Nb3ReFe3 (P6/mmm) was studied in r2SCAN, where its ΔE$_{f}$ equals 0.0 eV atom⁻¹. Within r2SCAN, Ni$_{2}$CoLuB$_{2}$ (P6/mmm) is found to have a ΔE$_{f}$ of -0.5 eV atom⁻¹. ZrLiGe (P4/nmm) was studied in r2SCAN, where its ΔE$_{f}$ equals -0.7 eV atom⁻¹. Experiment gives Li2CO3 (C2/c) a formation enthalpy of -1200 kJ/mol (thermochemical compilation). Li2CO3 (P3121) was studied in PBE0, where its ΔE$_{f}$ equals -2.0 eV atom⁻¹. SrSiF$_{6}$ (R-3) was studied in r2SCAN, where its ΔE$_{f}$ equals -3.8 eV atom⁻¹. Experiment gives BeCO3 (phase not stated) a formation enthalpy of -245 kcal/mol (298.15 K). Within r2SCAN0, BeCO$_{3}$ (Pma2) is found to have a ΔE$_{f}$ of -2.1 eV atom⁻¹. Within r2SCAN+rVV10, NbSBr (F-43m) (no spin) is found to have a ΔE$_{f}$ of -1.2 eV atom⁻¹. Within HSE06, BiOF (Cc) is found to have a ΔE$_{f}$ of -1.6 eV atom⁻¹. Within r2SCAN, BiBa$_{2}$ (I4/mmm) is found to have a ΔE$_{f}$ of -1.0 eV atom⁻¹. Hg$_{2}$MnMg (Fm-3m) was studied in r2SCAN, where its ΔE$_{f}$ equals -0.1 eV atom⁻¹. Within PBE, AlLiB$_{8}$ (Cmmm) is found to have a ΔE$_{f}$ of 0.2 eV atom⁻¹. RbPF$_{6}$ (P6$_{3}$/mmc) was studied in r2SCAN, where its ΔE$_{f}$ equals -3.0 eV atom⁻¹.